orthorhombic ordered InP0.5As0.5 (No. 31); r²SCAN; volume 27.1 Å3/atom
hexagonal AgF2Na (No. 194), substitutional potassium impurity at the sodium site (K_Na), 1 out of 8; PBEsol; median optical transition energy 8.542 eV
Ru2CuAl3 (P4/nmm), (100) surface, 4.2 Å film; PBEsol; mean density of states in a window of roughly ±0.2 eV centred on E_F 0.762 states/eV per atom
monoclinic Al3Ga4InN8 (No. 8), neutral vacancy on the aluminum sublattice (V_Al) (site 2 of 3), supercell size: 32 atoms, reference: pure elements; r²SCAN; ΔE_f 9.22 eV
hexagonal lutetium scandate (No. 194); HSE06; a 3.521 angstrom; c-axis lattice parameter 12.35 angstrom
tetragonal IrNi4Sc5 (110) surface (No. 123), thickness t = 4.4 Å; r²SCAN; specific surface energy 1.44 J m⁻²
fergusonite yttrium niobate, substitutional barium impurity at the niobium site (Ba_Nb), 1 out of 4; HSE06; theoretical max. energy gap near E_F 2.177 eV; theoretical energy of the lowest unoccupied state relative to the highest occupied state 2.147 eV; total magnetic moment per cell 3 Bohr magnetons; maximum site-projected spin moment 0.657 Bohr magnetons [expt.: undoped YNbO4 (monoclinic fergusonite, C2/c): band gap 4.55 eV (powder, UV-vis diffuse reflectance)]
rhombohedral Ag3AuIn4O8 (No. 166); LDA (remark: doubtful: it includes the strain energy of another functional's geometry); formation energy per atom -1.32 eV atom⁻¹
orthorhombic ordered FeGa0.25Al0.75 (No. 47), substitutional zinc impurity at the iron site (Zn_Fe) (next to 6 Al and 2 Ga), with 25% zinc; PBEsol; mean density of states in a window of roughly ±0.4 eV centred on E_F 0.900 states/eV per atom; total magnetic moment per cell 0.000 Bohr magnetons; maximum site-projected spin moment 0.000 Bohr magnetons; degree of spin polarisation around E_F -3.01 %
orthorhombic Fe3Pd2Pt (110) surface (No. 47), thickness t = 4.3 Å; BEEF-vdW (remark: doubtful); degree of spin polarisation around E_F -66.44 %
cubic CoFeMnV (110) surface (No. 216), thickness t = 6.0 Å; PBEsol (remark: doubtful); specific surface energy 2.89 J m⁻²
Li4UO5 (I4/m), (110) surface, 18.9 Å film; PBEsol; electron affinity χ 3.39 eV
tetragonal Pb3Se4Sn (No. 139); PBEsol; volume 27.9 Å3/atom
Al2PAs (R-3m), (11-20) surface, 7.2 Å film; r²SCAN; mean distance to the closest neighbouring atom 2.360 angstrom; slab thickness d between the centres of the outermost atoms 6.864 angstrom; separation of the closest pair of atoms 2.282 angstrom
rhombohedral ordered In0.5Al0.5Sb (No. 160); HSE06@PBE; theoretical energy gap 0.97 eV
tetragonal CaFe4Si4Zr (No. 123); PBEsol (remark: doubtful: the run may have ended in a false, metastable or unconverged electronic or spin state); degree of spin polarisation around E_F -5.92 %; maximum site-projected spin moment 0.093 Bohr magnetons
tetragonal AuCu2S4Si (100) surface (No. 121), thickness t = 13.4 Å; r2SCAN+SOC; E_vac − E_F 6.21 eV
monoclinic BrHSTl2 (100) surface (No. 11), thickness t = 6.0 Å; N12 (remark: doubtful: it includes the strain energy of another functional's geometry); specific surface energy 0.01 J m⁻²
HfZr2STe5 (Cm); r2SCAN+rVV10; mean density of states in a window of roughly ±0.2 eV centred on E_F 0.177 states/eV per atom
MgZrNi2Bi2 (I-42d); r2SCAN+rVV10; volume 19.8 Å3/atom
triclinic ordered BiI0.5Br2.5 (No. 1); rVV10 (remark: doubtful); direction-averaged hole mass m_h (harmonic mean) 1.635 mₑ
orthorhombic silver selenide (010) surface (No. 62), thickness t = 4.8 Å; HSE06; electron affinity χ 3.32 eV
rhombohedral BaCuSr2 (No. 160), neutral strontium antisite on the barium site (Sr_Ba), cell size N_atoms = 28; r²SCAN; mean density of states in a window of roughly ±0.4 eV centred on E_F 1.012 states/eV per atom
monoclinic CsKMgPb (No. 11); PET-MAD-S 1.6 (machine-learned potential); formation energy per atom -0.22 eV atom⁻¹